Simulation summary

* monoclinic Ag16Be7Ge8NiS32 (C2): r2SCANh cell volume per atom 19.9 A^3/atom
* YAg16Ga7B8S32 (I-4): r2SCANh cell volume per atom 19.1 A^3/atom
* orthorhombic BBaF5 (Pmn21): DFT (r2SCAN) cell volume per atom 13.6 A^3/atom
* monoclinic CdFO2Sb (P21/c): HSEsol cell volume per atom 18.1 A^3/atom
* rhombohedral HgInPSe (R3m): r2SCAN+rVV10 cell volume per atom 27.0 A^3/atom
* Sm3WO7 (C2221): DFT (r2SCAN) cell volume per atom 14.0 A^3/atom
* γ-CK2O3: r2SCAN+rVV10 cell volume per atom 15.0 A^3/atom [expt.: volume = 15.66 Å³/atom (diffraction)]
* monoclinic Hf5N2 (C2/c): DFT (LDA) cell volume per atom 15.7 A^3/atom
* rhombohedral Mo6Ni7 (R-3m): DFT (r2SCAN) cell volume per atom 12.7 A^3/atom
* Ta4Nb5W2 (P-1): DFT (r2SCAN) cell volume per atom 17.6 A^3/atom
* tetragonal O3PbTi (P4mm): HSEsol cell volume per atom 12.7 A^3/atom [expt.: volume = 12.67 Å³/atom (158 K, diffraction)]
* BiTeSe (P21/c): DFT (r2SCAN) cell volume per atom 32.4 A^3/atom